* SiGe5N8 in I-4, +2% biaxial strain in the (001) plane: DFT-PBE energy difference ΔE with respect to the unstrained lattice 7.387 meV atom⁻¹, mean in-plane stress σ∥ (positive = tensile) 5.397 GPa
* monoclinic HfSn3S8 in P2/m, (001) plane strained biaxially by +0.5%: PBE+D3(BJ) energy difference ΔE with respect to the unstrained lattice 0.472 meV atom⁻¹, mean in-plane stress σ∥ (positive = tensile) 0.728 GPa
* ZrCoNiSi2 in I-4m2: PET-OMat-S (machine-learned potential) VRH shear modulus G 79.22 GPa, polycrystalline Young's modulus (Hill) 205.2 GPa, C11 244.7 GPa, C12 106.1 GPa, C13 137.6 GPa, C33 257.8 GPa
* zinc-blende InSb in F-43m, -1.6% uniaxial strain along [111]: DFT (LDA) volume per atom 33.7 Å^3/atom [measured: unstrained InSb (F-43m): volume = 33.85 Å³/atom (diffraction)]
* tetragonal Ba2TiNbO6 in P4/mmm, -2% [100] uniaxial strain: SevenNet-0 (machine-learned potential) volume per atom 13.7 Å^3/atom
* hexagonal cadmium selenide: PBEsol+D3(BJ) volume per atom 27.1 Å^3/atom [measured: volume = 28.05 Å³/atom (diffraction)]
* NaAgO in F-43m: DFT (r2SCAN) energy per atom referenced to the I4/mmm structure 291.9 meV atom⁻¹
* monoclinic manganese iodide in C2/m: DFT (LDA) orientationally averaged effective hole mass (harmonic average) 0.639 m_0, largest single-site spin moment (m_max) 4.165 μB [measured: MnI2 (trigonal, P-3m1): ordered moment = 4.6 μB (for Mn, 1.3 K)]
* monoclinic Ni3Ga2Sn2 in Cm, +2% [100] uniaxial strain: DFT-PBE unit cell dimension a 12.11 angstrom, b-axis length 3.957 angstrom, c-axis lattice parameter 5.054 angstrom, density 7.879 g cm⁻³, mean nearest-neighbour distance 2.513 angstrom, shortest Ni–X distance (X in the first shell) 2.483 angstrom
* monoclinic ordered Sn1.5Ge0.5SiN4 in Pm, (100) plane strained biaxially by -1%: DFT-PBE average electron effective mass 0.24 m_0
* trigonal GaAl2P3 in P3m1: PET-MAD-S 1.6 (machine-learned potential) volume per atom 20.4 Å^3/atom
* hexagonal ordered NaMg0.5Cd0.5 in P63/mmc, +3% [1-100] uniaxial strain: MACE-MPA-0 (machine-learned potential) volume per atom 29.2 Å^3/atom